DFT results

tetragonal LaN2 [I4/mmm]
functional: vdW-DF-cx
formation energy per atom: -1.25 eV/atom

orthorhombic Ti3Ru [Cmcm], (010)-oriented surface, 17.7 Å thin film
functional: GGA-PBEsol
surface energy σ: 2.15 J m-2

rhombohedral Ca4Ga2Al [R-3m], (10-11)-oriented surface, 8.7 Å thin film
functional: r²SCAN
average DOS within approximately ±0.2 eV of the Fermi level: 1.154 states/eV per atom

orthorhombic Ag2HgSiSe2Te2 [Aem2]
functional: r²SCAN
formation energy per atom: -0.22 eV/atom

TaNb3S8 [Immm]
functional: MS1
remark: doubtful: it includes the strain energy of another functional's geometry
formation energy per atom: -0.85 eV/atom

rhombohedral Mn3WO6 [R3]
functional: AM05
highest spin moment of any atom: 4.427 Bohr magnetons
expt.: ordered moment = 4.2 μB (Ni3TeO6-type, for Mn, 5 K, neutron powder diffraction)

HfZrGe2As2 [P4mm], neutral Hf vacancy, 24-atom cell
functional: TASK
average DOS within approximately ±0.4 eV of the Fermi level: 0.418 states/eV per atom

monoclinic Y3PtNi8 [Cm]
functional: GGA-PBEsol
remark: doubtful: it relaxed to a cell whose proportions differ from the given one's by over 8%
average DOS within approximately ±0.4 eV of the Fermi level: 1.013 states/eV per atom

TlMnVCl6 [P312], (11-20) surface, 12.6 Å film
functional: r²SCAN
remark: doubtful: the reference from which the result counts may be unsound
surface energy σ: 0.11 J m-2

tetragonal Hf5NbB4 [P4/m]
functional: DFT-LDA
remark: doubtful: it includes the strain energy of another functional's geometry
formation energy per atom: -0.52 eV/atom

tetragonal Rb2MgCl2Br2 [I4/mmm]
functional: GGA-PBEsol
lowest optical phonon frequency at Γ (imaginary shown as negative): 47.75 1/cm
mean clamped-ion dielectric constant: 2.863
mean long-wavelength refractive index: 1.692
birefringence (ne − no): 0.006

IrPd2Sn4, (10-11) film, ~11 Å thick, indexed on the ordered crystal's axes
functional: GGA-PBEsol
average DOS within approximately ±0.2 eV of the Fermi level: 0.512 states/eV per atom